According to HSE06 hybrid DFT, Ba2RuZnO6 (space group Fm-3m) (+1% uniaxial strain along [111]) (remark: not the ground state) has a volume of 13.1 Å³/atom.
According to DFT (PBEsol), MgY2Zn (space group Fm-3m) has a volume of 23.9 Å³/atom.
According to DFT (PBEsol), TiW3 (space group C2/m) has a volume of 15.6 Å³/atom.
At the DFT (PBEsol) level, ScZrPd6 (space group P4/mmm) shows a volume of 15.5 Å³/atom.
According to SCAN+rVV10, tetragonal Al6P5As (space group P-4m2) has a volume of 20.7 Å³/atom.
According to r2SCAN meta-GGA, tetragonal K2TeBr4I2 (space group I4/m) (+3% isotropic strain within the (001) plane) has a volume of 38.7 Å³/atom.
At the HSE06 hybrid DFT level, YB2 (space group Cmcm) shows a volume of 13.9 Å³/atom. In experiments on YB2 (P6/mmm), the volume is 12.12 Å³/atom (diffraction).
According to r2SCAN meta-GGA, tetragonal WFr2OCl5 (space group I4mm) (external pressure of 2 GPa) has a volume of 27.9 Å³/atom.
At the r2SCAN+D3(BJ)-ATM level, monoclinic LiNa3Cs2F6 (space group C2) shows a volume of 16.0 Å³/atom.
At the r2SCAN meta-GGA level, Ag3Tl2BiO6 (space group C2/m) shows a volume of 16.9 Å³/atom.
At the r2SCAN meta-GGA level, InGa3PSb2As (space group Pmm2) (-1% uniaxial strain along [001]) shows a volume of 26.4 Å³/atom.
According to r2SCAN meta-GGA, tetragonal Ga4NPAs2 (space group I-4) has a volume of 18.7 Å³/atom.
At the SCAN+rVV10 level, tetragonal PtLaSi (space group I41md) (-0.5% isotropic strain within the (001) plane) shows a volume of 21.6 Å³/atom.
According to AM05, BeAu2 (space group I4/mmm) has a volume of 13.9 Å³/atom.
According to r2SCAN meta-GGA, rhombohedral ordered In0.75Al0.25N (space group R-3m) has a volume of 11.6 Å³/atom.
According to DFT-LDA, trigonal IrLiTe2 (space group P-3m1) has a volume of 20.3 Å³/atom.
According to r2SCAN+D3(BJ), trigonal PtTiZrSe6 (space group P3m1) has a volume of 22.9 Å³/atom.
According to r2SCAN meta-GGA, tetragonal Mn2LuSi2 (space group I4/mmm) (remark: doubtful) has a volume of 15.2 Å³/atom.
At the PET-OMat-S (machine-learned potential) level, tetragonal CoLaP (space group I41md) (-0.8% isotropic strain within the (001) plane) shows a volume of 18.8 Å³/atom.
According to WC, tetragonal silicon diselenide (space group I-42d) has a volume of 25.3 Å³/atom. As measured, SiSe2 (Ibam) has a volume of 28.28 Å³/atom (diffraction).
According to PET-OMAD-S+D3(BJ) (machine-learned potential), monoclinic BiSb3S6 (space group Cm) has a volume of 23.1 Å³/atom.
At the r2SCAN meta-GGA level, rhombohedral Ga4C3 (space group R-3m) shows a volume of 12.3 Å³/atom.
According to MACE-MPA-0+D3(BJ) (machine-learned potential), β-oxalic acid (C2H2O4) (external pressure of 3 GPa) (remark: doubtful: it relaxed to a cell whose proportions differ from the given one's by over 8%) has a volume of 9.2 Å³/atom. In experiments on C2H2O4 (P21/c) at ambient pressure, the volume is 9.70 Å³/atom (228 K, diffraction).
At the r2SCAN meta-GGA level, NbWTa2Si4 (space group Pmm2) shows a volume of 15.7 Å³/atom.